DFT results

At the r2SCAN level, the yttrium silver selenide YAgSe$_2$ (C2/m) (biaxially strained by +3% in the (100) plane, cell otherwise fixed) shows a mean distance to the nearest neighbour of 2.733 Å, a shortest distance from Ag to its first shell of neighbours of 2.654 Å and a longest distance from Ag to its first shell of neighbours of 3.007 Å.

At the HSE06+D3(BJ) level, copper metasilicate (CuSiO$_3$) (Pmma) (-0.8% biaxial strain parallel to (001)) (remark: not the ground state) shows a magnetic moment of 0.20 μB/atom.

According to PBEsol, the zirconium nickel gallium antimonide Zr$_2$Ni$_4$GaSb (P$\bar{3}$m1) (remark: without LO-TO splitting) has a highest zone-center phonon of 249 cm-1.

At the r2SCAN+SOC level, Sc4CAs2 (I4/mmm) shows a density of states within about 0.2 eV of the Fermi level of 0.813 states/eV per atom.

At the HSE06+D3 level, C4H12Br4FeP (F-43m) (at 2 GPa) shows a calculated band gap of 2.95 eV.

According to PBEsol, Na$_2$MgZrSeS$_3$ (C2/m) (C2/m atomic arrangement with 50% mixed pairs) has a hole mass (harmonic mean over directions) of 0.547 m_e and an energy relative to the Pm order of -4.841 meV/atom.

According to PET-OMat-S (machine-learned potential), the La-Pt-Au-Ga compound LaPt$_4$AuGa$_2$ (R$\bar{3}$m) has a bulk modulus of 119 GPa.

According to SevenNet-0 (machine-learned potential), Hg5S3Se2 (Cm) has a volume of 28.5 Å³/atom.

At the HISS level, L12 TiIr$_3$ (under 6 GPa pressure) shows a volume of 13.7 Å³/atom. Experimentally, TiIr3 (Pm-3m) at ambient pressure has a volume of 14.21 Å³/atom (diffraction).

At the LDA level, InAl$_3$NSb$_3$ (R3m) shows a density of states within about 0.2 eV of the Fermi level of 0.123 states/eV per atom.

At the SCAN level, the scandium sulfide Sc$_3$S$_4$ (Cmmm) (remark: doubtful: it includes the strain energy of another functional's geometry) shows a formation energy of -2.27 eV/atom.

At the PET-MAD-S 1.6 (machine-learned potential) level, the strontium gold arsenide SrAu$_4$As$_4$ (I4/m) shows a volume of 23.1 Å³/atom.

At the r2SCAN level, TiTaSTe$_3$ (P3m1) (fixed ZrTaSTe$_3$ cell) shows a density of states within about 0.2 eV of the Fermi level of 0.642 states/eV per atom.

At the HSE06 level, the Ti-Ag-Cu-Al compound TiAgCuAl (F$\bar{4}$3m) shows a calculated band gap of 0.00 eV.

At the WC level, Co3Ni4 (R3) shows a density of states within about 0.2 eV of the Fermi level of 1.117 states/eV per atom, a spin polarisation near the Fermi level of -71.78 % and a largest spin moment on one atom of 1.642 μB.

At the PBEsol level, the Ti-W-Ru compound Ti$_5$WRu$_4$ (P4/mmm) (under 4 GPa pressure) shows a volume of 14.2 Å³/atom.

According to vdW-DF2, Sc5Ir4Ga (P4/mmm) has a volume of 18.3 Å³/atom.

At the HSE06 level, the magnesium gold aluminum telluride Mg$_2$AuAlTe$_4$ (I$\bar{4}$2m) shows a calculated smallest direct gap of 2.049 eV.

At the rev-vdW-DF2 level, the lithium zinc chloride LiZnCl$_3$ (Cmc2$_1$) shows a volume of 21.6 Å³/atom.

According to r2SCAN, the lanthanum nickel manganese silicide La$_2$Ni$_3$MnSi$_4$ (P$\bar{4}$m2) has a density of 6.203 g/cm³, a mean distance to the nearest neighbour of 2.546 Å, a lattice constant a of 4.087 Å, a lattice constant c of 9.955 Å and a mean distance from the Si site to its first shell of neighbours of 2.406 Å.

According to r2SCAN, chromium disilicide (CrSi$_2$) (Fddd) has a volume of 11.6 Å³/atom. Experimentally, CrSi2 (P6422) has a volume of 12.02 Å³/atom (diffraction).

According to r2SCAN, copper cadmium tin sulfide (Cu$_2$CdSnS$_4$) (C2) has a calculated band gap of 0.29 eV. When Cu2CdSnS4 (tetragonal, I-42m) is measured, the band gap is 1.4 eV.

At the r2SCAN level, SrBaHfVO$_6$ (F$\bar{4}$3m) shows a density of 7.078 g/cm³, a mean distance to the nearest neighbour of 2.135 Å, a lattice constant a of 8.023 Å and a mean distance from the Hf site to its 6 nearest neighbours of 2.068 Å.

According to LDA, Hf2PtSe3Te3 (Cm) (+1.6% uniaxial strain along [100]) has a calculated band gap of 0.26 eV.

At the PBEsol level, manganese monogermanide (MnGe) (P6/mmm) (↑↓↑↓ spin stacking of (0001) planes) shows a volume of 14.4 Å³/atom.

According to LDA, PuBi (Fm-3m) has a magnetic moment of 2.52 μB/atom.

At the BEEF-vdW level, Cs$_2$SnBr$_4$I$_2$ (I4/mmm) (remark: without LO-TO splitting) shows a highest zone-center phonon of 179 cm-1.

At the DD-RSH-CAM level, ordered Cs$_2$PbCl$_2$I$_{0.5}$Br$_{1.5}$ (Amm2) (remark: doubtful: the k-mesh, or the interpolation on it, may be too coarse) shows an onset of strong absorption (10 per μm) of 4.486 eV.

According to r2SCAN, the scandium titanium arsenide ScTi$_2$As (Cmcm) (fixed ScZr$_2$As cell) has an elastic Debye temperature of 377.7 K.

According to PBEsol, Hg2SiTe4 (P1) has a hole mass (harmonic mean over directions) of 0.582 m_e and an energy relative to the I-4 order of 60.98 meV/atom.

At the rVV10 level, C$_7$H$_4$Br$_2$Se (P2$_1$/m) shows a lowest optical phonon at the zone centre (negative if imaginary) of 21.08 cm⁻¹.

According to r2SCAN, ordered CaBiO$_2$I$_{0.25}$Br$_{0.75}$ (Cm) has a lattice constant a of 11.38 Å, a lattice constant b of 11.23 Å, a lattice constant c of 6.982 Å, a density of 6.056 g/cm³, a mean distance to the nearest neighbour of 2.482 Å and a β of the conventional cell of 113.6 °.